DFT results

We ran r2SCAN+rVV10 on BaAlI7 (barium aluminum iodide) (space group No. 113) and found that its density is 3.82 g/cm³, its energy above competing phases is 62 meV/atom and its cohesive energy is 2.77 eV/atom.

We ran anisotropic Eliashberg theory in r2SCAN on the Li-Ag-In compound Li2AgIn (space group No. 216) and found that its superconducting temperature by anisotropic Eliashberg theory in r2SCAN is 0.2 K.

When Li2ZnCl4 (lithium zinc chloride) (space group No. 121) is calculated with r2SCAN, of the electrons alone, at long wavelengths, the birefringence is 0.011 and the refractive index is 1.616.

When Mo5NiGe2 (molybdenum nickel germanide) (space group No. 140) is calculated with PBEsol, the density is 9.92 g/cm³ and the states at Fermi level is 0.74 per eV per atom.

We ran r²SCAN on Ni2Zn3Ge (nickel zinc germanide) (space group No. 227) and found that its formation energy is -0.21 eV/atom.

We ran a learned potential, which relaxed it where DFT didn't on Na2CaPd2O4 (space group C2/m) and found that its volume, as a learned potential alone relaxes it is 12.88 Å³ per atom, its formation energy, as a learned potential alone relaxes it is -1.539 eV per atom and its energy above rivals, as a learned potential alone relaxes it is 50 meV per atom.

We ran r2SCAN+rVV10 on HgI4 (mercury iodide) (space group No. 15) (no spin) and found that its volume is 42.0 Å³/atom.

When CsAuCl3 (cesium gold chloride) (space group No. 10) is calculated with rev-vdW-DF2, the volume is 30.0 Å³/atom. As measured, CsAuCl3 (Fm-3m) has a volume of 28.61 Å³/atom (diffraction).

When δ-TiH2 (space group Fm-3m) is calculated with PBEsol, the density is 3.96 g/cm³ and the states at Fermi level is 0.67 per eV per atom. When it is measured, the density is 3.752 g/cm³ (fcc).

We ran r²SCAN on PbPdF6 (space group R-3) and found that its formation energy is -1.92 eV/atom.

When Li4ZnSi2 (lithium zinc silicide) (space group No. 166) is calculated with r2SCAN+rVV10, the net magnetic moment is 0.00 μB/atom.

When BaLaInTe3 (barium lanthanum indium telluride) (space group No. 12) is calculated with HSE06, the calculated least direct gap is 1.31 eV and the density is 5.47 g/cm³.